Calculated properties

Compound  Symmetry  Case  Functional  Remark  Speed of sound (longitudinal, polycrystalline) [km/s]  Transverse acoustic velocity v_T in polycrystalline form [km/s]  θ_D^el [K]  experiment
CuPt-ordered InGaAs2  R3m  -  r2SCAN+rVV10  -  4.532  2.544  287.1  -
cubic Cu₃As  Pm3̄m, No. 221  -  PET-OMAD-S (machine-learned potential)  -  4.419  1.979  285.4  -
hcp Ag  P6₃/mmc, No. 194  started as hcp  LDA  -  4.104  1.884  248.9  Ag (Fm-3m): longitudinal speed of sound = 3.6 km/s (approximate), transverse speed of sound = 1.66 km/s (polycrystal); Ag (phase not stated): Debye temperature = 225 K (bulk value, not surface)
zinc-blende HgSe  F4̄3m, No. 216  -  PBE  -  2.831  1.348  143.6  Debye temperature = 151 K (from elastic constants, 10 MHz pulse-echo elastic constants)
cubic Co₃Fe  Pm3̄m, No. 221  -  PET-OMat-S (machine-learned potential)  -  5.705  2.952  441.6  -
fcc Ir  Fm3̄m, No. 225  -  CHGNet 0.3.0 (machine-learned potential)  -  4.542  1.866  257.4  longitudinal speed of sound = 5285 m/s (polycrystal, 293 K), transverse speed of sound = 3050 m/s (fcc), Debye temperature = 420 K (calorimetric, limit T to 0 K)
cubic MoRu₂Al  Fm3̄m, No. 225  -  PET-OMat-S (machine-learned potential)  -  5.941  2.771  383.2  -
cubic Cd₃ZnS₄  P4̄3m, No. 215  -  Stillinger-Weber (force field)  -  4.978  2.870  331.0  -
C  Ia-3  -  r²SCAN  -  17.67  12.25  2234  C (diamond, Fd-3m): longitudinal speed of sound = 18299 m/s, transverse speed of sound = 12300 m/s, or 12.3 km/s, Debye temperature = 1860 K (approximate)
cubic MnFe  Pm3̄m, No. 221  -  MEAM (force field)  -  5.742  3.090  448.4  -
cubic Sr₂TiFeO₆  Fm3̄m, No. 225  -  PBEsol  doubtful  7.872  4.570  678.1  -
L12 PtPd3  Pm-3m  -  PET-OMat-S (machine-learned potential)  -  4.158  1.792  242.7  -
cubic LiIrAl₂  Fm3̄m, No. 225  on the lattice of LiIrGa2  PET-OMat-S (machine-learned potential)  -  5.117  2.753  377.9  -
LiYCu4  F-43m  -  MACE-MPA-0 (machine-learned potential)  -  4.290  2.231  297.6  -
cubic Ni  Fm3̄m, No. 225  -  SevenNet-0 (machine-learned potential)  -  6.094  3.034  459.0  longitudinal speed of sound = 5480 m/s (polycrystal, unmagnetized), transverse speed of sound = 2960 m/s (from measured elastic properties), Debye temperature = 450 K (low-temperature value)
cubic perovskite SrNbO₃  -  -  PET-MAD-S 1.6 (machine-learned potential)  -  7.142  3.853  542.1  -